{"compound": "MnRu3", "space_group": "P63/mmc", "system": "neutral Ru-on-Mn antisite, 24-atom cell", "method": "DFT (PBEsol)", "density of states within about 0.4 eV of the Fermi level [states/eV per atom]": 0.885, "spin polarisation near the Fermi level [%]": 0.48}
{"compound": "Hf3ZrO8", "space_group": "Pmm2", "system": "Sc substituting for Hf (site 1 of 2), 1 in 6", "method": "DFT (PBEsol)", "theoretical widest gap near the Fermi level [eV]": 4.375, "theoretical gap between filled and empty levels [eV]": 0.000}
{"compound": "(110)-oriented fluorite-type Al2Cu surface", "system": "10.1 Å slab", "method": "PBEsol+D3(BJ)", "remark": "doubtful: it includes the strain energy of another functional's geometry", "surface energy [J/m²]": 1.90}
{"compound": "VO2", "system": "(100) surface slab, ≈11 Å thick, O → S substitution at the outermost O sites", "method": "DFT (PBEsol)", "work function [eV]": 5.80}
{"compound": "wurtzite AlP", "space_group": "P63mc", "method": "PBEsol+D3(BJ)", "theoretical widest gap near the Fermi level [eV]": 1.954, "theoretical gap between filled and empty levels [eV]": 1.954, "experimental value": "AlP (F-43m): band gap 2.45 eV (300 K, indirect absorption edge)"}
{"compound": "NbWO4", "system": "(010) surface slab, ~11 Å thick ({110} of the parent tetragonal lattice), outermost O replaced by Se", "method": "DFT (PBE)", "density of states within about 0.2 eV of the Fermi level [states/eV per atom]": 0.696}
{"compound": "(110)-oriented orthorhombic NiGe surface", "space_group": "Pnma, no. 62", "system": "8.7 Å slab", "method": "DFT-LDA", "density of states within about 0.2 eV of the Fermi level [states/eV per atom]": 0.418}
{"compound": "Sc2InN3", "space_group": "P-3m1", "system": "(10-10) surface, 5.6 Å film", "method": "r2SCAN meta-GGA", "surface energy [J/m²]": 3.02}
{"compound": "diamond-cubic Ge", "space_group": "Fd-3m", "system": "(110) surface, 18.3 Å film, hydrogen-capped", "method": "DFT (PBE)", "electron affinity [eV]": 4.02}
{"compound": "SnBiSbTe4", "system": "isolated sheet", "method": "HSEsol", "remark": "doubtful", "ionization potential [eV]": 5.50}
{"compound": "TaS2", "system": "isolated sheet", "method": "r2SCAN meta-GGA", "remark": "doubtful", "density of states within about 0.4 eV of the Fermi level [states/eV per atom]": 0.594}
{"compound": "Si4Ge3Sn", "space_group": "P3m1, no. 156", "method": "GFN1-xTB (tight binding)", "volume [Å³ per atom]": 23.9}